Within HSE06, Ag2CrGaF8 (Cmmm) is found to have a max. atomic spin moment ms of 2.554 μB.

Bismuth replacing tellurium in MnTe (#119) (1 in 16) was studied in r2SCAN, where its max. atomic spin moment ms equals 4.350 μB.

Within r2SCAN+rVV10, MnHfF6 (Fm-3m) is found to have a max. atomic spin moment ms of 4.449 μB.

Within r2SCAN-L, Ba2IrO4 (#123) (remark: not the ground state) is found to have a max. atomic spin moment ms of 1.597 μB. Experiment gives Ba2IrO4 (I4/mmm) an ordered moment of 0.34 μB (for Ir, muon spin rotation).

Within r2SCANh, niobium replacing silicon in β-Si3N4 (16.7% Nb) (remark: doubtful: differences from other cells or methods may come from unequal k-meshes, smearings or other settings) is found to have a max. atomic spin moment ms of 0.210 μB.

Within PBEsol+SOC, Re substituting for Cu in MgCu2SiS4 (Pmn21) (1 in 8) (remark: doubtful: differences from other cells or methods may come from unequal k-meshes, smearings or other settings) is found to have a max. atomic spin moment ms of 1.075 μB.

weberite Na2NiCrF7 was studied in PBEsol (remark: not the ground state), where its max. atomic spin moment ms equals 2.529 μB.

Within LDA, OsCl4 (Cmmm) is found to have a max. atomic spin moment ms of 1.185 μB.

Fe2Si (P-3m1) was studied in r2SCAN (remark: doubtful), where its max. atomic spin moment ms equals 2.773 μB.

An isolated sheet of Nb3ReSe8 (#8) (1 layer) was studied in mBEEF, where its max. atomic spin moment ms equals 0.479 μB.

Iron replacing copper in cubic KCuF3 (1 in 7) was studied in r2SCAN, where its max. atomic spin moment ms equals 4.109 μB.

Within r2SCAN+rVV10, La3CuO6 (#36) is found to have a max. atomic spin moment ms of 0.891 μB.

The (0001) surface of Ni3Fe (P63/mmc) (6.0 Å film) was studied in HSE06, where its max. atomic spin moment ms equals 3.451 μB.

Cs2MoF6 (#164) was studied in rVV10, where its max. atomic spin moment ms equals 1.644 μB.

Nb2VO6 (C2/m) was studied in rSCAN, where its max. atomic spin moment ms equals 2.613 μB.

Within PBEsol, the CuAl2-type FeGe2(100) surface (5.8 Å film) is found to have a max. atomic spin moment ms of 1.177 μB.